We ran PBEsol on Li6NO5I (F-43m, no. 216) and found that its static dielectric constant κ is 8.3.

We ran HSE06 on ordered Ba0.5Sr0.5F2 (P4/nmm, no. 129) (m/n superlattice, m = 2, n = 2) and found that its computed band gap is 8.71 eV.

When PbAuZr (P-6m2, no. 187) (lattice fixed to that of ZrAuGa) is calculated with PET-OMAD-S (machine-learned potential), the highest Gamma-point phonon wavenumber of the calculated cell is 241.4 cm⁻¹.

We ran r2SCAN on AlGaCaSe2S2 (P2_1, no. 4) ((010) plane strained biaxially by +1.6%) and found that its out-of-plane strain ε⊥ for the (010) orientation is -0.697 %.

We ran PBEsol on MnTe (Cmc2_1, no. 36) (+2.4% [100] uniaxial strain) and found that its mean atomic volume is 29.1 Å³/atom. In experiments on unstrained MnTe (P63/mmc), the volume is 24.89 Å³/atom (diffraction).

When Fr2MnI2Cl4 (I4/mmm) is calculated with optB88-vdW+U, the net spin moment is 0.34 μ_B/atom.

When Au2CsCl2I (P2_1/m, no. 11) is calculated with PBEsol (remark: without LO-TO splitting), the top zone-centre optical mode is 225 cm⁻¹.

We ran HSE06 on In5P2As3 (Cm) (at 6 GPa) and found that its mean atomic volume is 25.2 Å³/atom.

When WCdN2 (P6_3mc, no. 186) is calculated with HSE06, the mean atomic volume is 11.8 Å³/atom.

When Zr3N2 (R-3m) (at 3 GPa) is calculated with HSE06 (remark: without LO-TO splitting), the top zone-centre optical mode is 513 cm⁻¹.

We ran PBEsol on hexagonal TiZnO3 (+2.25% [0001] uniaxial strain) and found that its frequency of the lowest Γ-point optical mode (negative values denote imaginary frequencies) is 128.7 cm⁻¹, its average electronic part of the relative permittivity is 5.862, its mean long-wavelength refractive index is 2.421 and its refractive index difference ne − no is -0.212.

When SrCu2O2 (I41/amd) (-0.8% uniaxial strain along [110]) is calculated with r2SCAN+D4, the mean atomic volume is 14.4 Å³/atom.

When IrMoTa2 (P4/mmm, no. 123) (lattice fixed to that of Ta2MoCo) is calculated with HSE06 (remark: doubtful: differences from other cells or methods may come from unequal k-meshes, smearings or other settings; without LO-TO splitting), the top zone-centre optical mode is 273 cm⁻¹.

We ran PET-MAD-S 1.6 (machine-learned potential) on CaSrNCl (P-6m2, no. 187) and found that its bulk modulus K is 55 GPa.

We ran r2SCAN+D3(BJ) on TiHf2Te6 (P-3m1, no. 164) (remark: without LO-TO splitting) and found that its top zone-centre optical mode is 254 cm⁻¹.

We ran PBEsol on TiCu3 (Pmmn) and found that its DOS within ~0.2 eV of EF is 0.650 states/eV per atom.

When NiPt2Mo (P4/mmm, no. 123) is calculated with SevenNet-l3i5 (machine-learned potential), the ΔHf is -0.23 eV per atom.

We ran r2SCAN on Ta2LiNaS4 (P-3m1, no. 164) ((0001) plane strained biaxially by -1.5%) and found that its frequency of the lowest Γ-point optical mode (negative values denote imaginary frequencies) is 46.25 cm⁻¹.

We ran PBEsol on AuInTe2 (P1) (+1.6% biaxial strain in the (001) plane, other dimensions held) (remark: doubtful) and found that its average electronic part of the relative permittivity is 14.88 and its mean long-wavelength refractive index is 3.858. In the lab, AuInTe2 (amorphous) shows a refractive index of 3.8 (film, at 650 nm).

We ran HSE06 on Y2S2Te (P-3m1, no. 164) and found that its computed direct gap Eg,dir is 2.891 eV and its directional harmonic mean hole mass ⟨1/mh*⟩⁻¹ is 0.392 m_e.

When ordered Ta0.2Nb0.8N (Amm2, no. 38) (lattice fixed to that of TaW4N5) is calculated with PBEsol, the DOS within ~0.2 eV of EF is 0.098 states/eV per atom.

When GaAuHf (F-43m, no. 216) ((001) plane strained biaxially by +1%) is calculated with r2SCAN, the mean atomic volume is 20.1 Å³/atom.

When B2Ga2Al3P7 (R3m, no. 160) (lattice fixed to that of B2Ga2Al3As7) is calculated with PET-OMat-S (machine-learned potential) (remark: without LO-TO splitting), the top zone-centre optical mode is 633 cm⁻¹.

When VW3 (Cmcm, no. 63) is calculated with HISS, the DOS within ~0.2 eV of EF is 0.304 states/eV per atom.